SrMn2Sb2 (space group P-3m1), -2% biaxial strain in the (0001) plane
functional: r2SCAN meta-GGA
remark: not the ground state; doubtful: it relaxed to a cell whose proportions differ from the given one's by over 8%
near-Fermi-level density of states (DOS, window half-width ≈ 0.2 eV): 0.299 states/eV per atom
spin polarization near EF: -56.23 %
maximum spin magnetic moment on a single atom: 4.542 Bohr magnetons
elastic strain energy: 7.288 meV per atom
mean in-plane stress (negative in compression): -1.941 GPa

Al4CuNiRh6 (space group I4/mmm), -2.25% biaxial strain parallel to (100)
functional: r2SCAN meta-GGA
lowest zone-center optical phonon frequency (negative if imaginary): 75.07 cm⁻¹

2H-CuO2Y (space group P63/mmc)
functional: HSE06 hybrid DFT
theoretical direct band gap: 4.092 eV

Ba3O9PbZr2 (space group P-3m1), -0.75% biaxial strain parallel to (0001)
functional: r2SCAN meta-GGA
out-of-plane strain ε⊥ for the (0001) orientation: 0.566 %

B2 AlNi (space group Pm-3m)
functional: MS-PBEl
mean atomic volume: 11.9 Å3/atom
experiment: volume 11.96 Å³/atom (diffraction)

Pt2CoAl3 (space group P4/mmm), -0.75% uniaxial strain along [110]
functional: HISS
remark: without LO-TO splitting
ω_max(Γ): 408 cm⁻¹

GePb3 (space group I-42d)
functional: DFT-LDA
elastic stiffness coefficient c33: 57.15 GPa
elastic stiffness coefficient c44: 23.99 GPa
polycrystalline Poisson's ratio ν (Hill average): 0.300
longitudinal acoustic velocity (polycrystalline average): 2.736 km s⁻¹
S-wave velocity of the polycrystalline material: 1.462 km s⁻¹
elastic Debye temperature θD: 151.5 K

Cu4InSn (space group F-43m)
functional: DFT-LDA
remark: doubtful: it includes the strain energy of another functional's geometry
E_form: 0.02 eV atom⁻¹